Calculated properties

formula	space group	system	experiment	theory	remark	B_0 [GPa]
ZnO	F-43m	at 12 GPa	ZnO (wurtzite, P63mc) at ambient pressure: bulk modulus = 143 GPa	GGA-PBEsol	-	199
cubic ReO3	Pm-3m	at 5 GPa	ReO3 (Pm-3m) at ambient pressure: bulk modulus = 200 GPa (isothermal, linear PV fit)	GGA-PBEsol	-	282
α-germanium telluride	R3m	-1.6% equibiaxial strain in (0001)	unstrained GeTe (rhombohedral, R3m): bulk modulus = 38.7 GPa (ceramic, 300 K, derived from ultrasonic sound velocities)	GGA-PBEsol	-	46
Ta2NbC3	I4/mmm	-	-	GGA-PBEsol	-	336
nickeline (nickel arsenide)	P63/mmc	-	-	GGA-PBEsol	-	155
vacancy-ordered double perovskite cesium platinum iodide	-	-	-	r²SCAN	-	10
TiTaCu2	Pmmm	-	-	PET-OMat-S (machine-learned potential)	-	140
CoPtNiAl3	P4mm	-	-	PET-OMat-S (machine-learned potential)	-	172
platinum	Fm-3m	-	bulk modulus = 277 GPa (fcc)	GGA-PBEsol	-	290
B2 YMg	Pm-3m	-	bulk modulus = 42 GPa (Voigt average from measured stiffnesses)	GGA-PBEsol	-	43
LaCuSb2 (lanthanum copper antimonide)	P4/nmm	-	-	GGA-PBEsol	-	74
C15 yttrium dialuminide	-	-	bulk modulus = 80 GPa	GGA-PBEsol	-	84
hcp Mg	P63/mmc	at 0.5 GPa	Mg (P63/mmc) at ambient pressure: bulk modulus = 36 GPa (polycrystal, 293 K)	GGA-PBEsol	-	40
delafossite CuRhO2	R-3m	-	-	GGA-PBEsol	-	188
lithium cyanamide	I4/mmm	at 3 GPa	-	GGA-PBEsol	-	64
rock-salt BaO	Fm-3m	-	bulk modulus = 66.2 GPa (halite, isothermal)	DFT-LDA	-	86
rhombohedral aluminum carbide	R-3m	at 20 GPa	Al4C3 (R-3m) at ambient pressure: bulk modulus = 233 GPa	PET-OMAD-S (machine-learned potential)	-	236
rutile-type iridium oxide	-	-	-	PET-OMAD-S (machine-learned potential)	-	287
AlZrCSi	P4/mmm	-	-	MACE-MPA-0 (machine-learned potential)	-	113
SnPbTe2 (tin lead telluride)	P4/mmm	-	-	GGA-PBEsol	-	47
zinc-blende beryllium selenide	F-43m	-	bulk modulus = 92 GPa (zincblende)	GGA-PBEsol	-	80
rock-salt barium selenide	Fm-3m	-	bulk modulus = 39.6 GPa (298 K, isothermal)	DFT-LDA	-	44
wurtzite aluminum nitride	-	+0.5% equibiaxial strain in (10-10)	unstrained AlN (P63mc): bulk modulus = 205 GPa	GGA-PBEsol	-	197
CsRbO6Br2	R3m	-	-	MACE-MPA-0 (machine-learned potential)	doubtful: it relaxed to a cell whose proportions differ from the given one's by over 8%	14
InGaAl2P4 (indium gallium aluminum phosphide)	P-42m	-	-	GGA-PBEsol	-	81
CsBi	P4/mmm	-	-	PET-OMAD-S (machine-learned potential)	-	22
diamond (carbon)	-	-	bulk modulus = 443 GPa (diamond)	GGA-PBEsol	-	451
BaSrCd4As4 (barium strontium cadmium arsenide)	C2/m	-	-	GGA-PBE	-	46
Na4MgZn3As4 (sodium magnesium zinc arsenide)	I-42m	-	-	GGA-PBEsol	-	41
TaTi3C4	Pm-3m	-	-	GGA-PBE	-	274
In2GaN3 (indium gallium nitride)	Immm	-	-	PET-OMat-S+D3(BJ) (machine-learned potential)	-	179
perovskite cesium calcium fluoride	-	-	bulk modulus = 50.9 GPa (from measured elastic constants)	GGA-PBE	-	47